DFT results

We ran PBEsol on antiperovskite Ca3BiN (Pm-3m) and found that its modulus of rigidity (Hill average) is 50.81 GPa, its Hill-averaged Young's modulus is 118.4 GPa, its elastic stiffness coefficient c<sub>11</sub> is 125.7 GPa, its elastic stiffness coefficient c<sub>12</sub> is 25.61 GPa and its elastic stiffness coefficient c<sub>44</sub> is 51.33 GPa. When rhombohedral perovskite AlLaO<sub>3</sub> (at 12 GPa) is calculated with MACE-MPA-0 (machine-learned potential), the volume per atom is 10.6 A^3/atom. In the lab, AlLaO3 (R-3c) at ambient pressure shows a volume of 11.05 Å³/atom (diffraction). We ran PBE on CrFeHoSi<sub>2</sub> (Pbcm) and found that its volume per atom is 15.0 A^3/atom. When CaMgTe2Se8 (I-4) is calculated with PBE, the theoretical band gap is 0.00 eV. When HfN<sub>4</sub>VZr<sub>2</sub> (Pmm2) (ferromagnetic) is calculated with r²SCAN (remark: doubtful: it includes the strain energy of another functional's geometry), the formation energy is -1.81 eV per atom. When ordered Sc<sub>0.75</sub>In<sub>0.25</sub>N (Cmmm) (under biaxial strain of +1.2% in the (001) plane) is calculated with PBE, the directionally averaged hole effective mass (harmonic mean) is 0.374 m₀, the strain energy per atom is 4.204 meV atom⁻¹ and the average in-plane normal stress (+ tensile, − compressive) is 4.843 GPa. We ran PBE on Ir3MnN (Pm-3m) (remark: not the ground state) and found that its ρ is 15.79 g/cm³, its average nearest-neighbour interatomic distance is 2.208 Å, its a is 4.079 Å and its ⟨d⟩ from the Mn site to its 12 NNs is 2.884 Å. When Mg<sub>3</sub>Se<sub>2</sub>Te (P6<sub>3</sub>mc) is calculated with mBJ, the directionally averaged hole effective mass (harmonic mean) is 0.665 m₀. We ran PBE+D3(BJ) on HfSSe (Pm) (-1.5% biaxial strain in the (001) plane) and found that its strain energy per atom is 5.303 meV atom⁻¹ and its average in-plane normal stress (+ tensile, − compressive) is -2.451 GPa. We ran PBE on Cd<sub>2</sub>S<sub>2</sub>SeZn (Imm2) (under biaxial strain of -0.8% in the (010) plane) and found that its longest Se bond length in the first coordination shell is 2.647 Å and its relative change in the (010) interplanar spacing is 0.715 %. We ran vdW-DF-cx on 14H-SiC (P3m1) (remark: doubtful: it includes the strain energy of another functional's geometry) and found that its formation energy is -0.29 eV per atom. As measured, SiC (β, cubic, F-43m) has a formation enthalpy of -65.3 kJ/mol (298 K). We ran PBE on Co<sub>2</sub>ILa<sub>2</sub> (P-6m2) and found that its formation energy is -0.62 eV per atom. We ran PBE+U on AgO<sub>4</sub>VZn (P4<sub>1</sub>22) and found that its maximum local spin moment is 0.000 μ_B. We ran PBE on ZnSnO3 (C2/m) (+4.5% uniaxial strain along [001], other dimensions held) and found that its average nearest-neighbour interatomic distance is 2.018 Å, its shortest O–neighbor distance in the first coordination shell is 1.945 Å and its longest O bond length in the first coordination shell is 2.239 Å. When GeN<sub>2</sub>OSi (Cc) is calculated with PET-OMAD-S (machine-learned potential), the volume per atom is 12.9 A^3/atom. We ran CHGNet 0.3.0 (machine-learned potential) on ordered Al<sub>0.75</sub>Ga<sub>0.25</sub>N (P3m1) (at 4.5 GPa) and found that its volume per atom is 10.7 A^3/atom.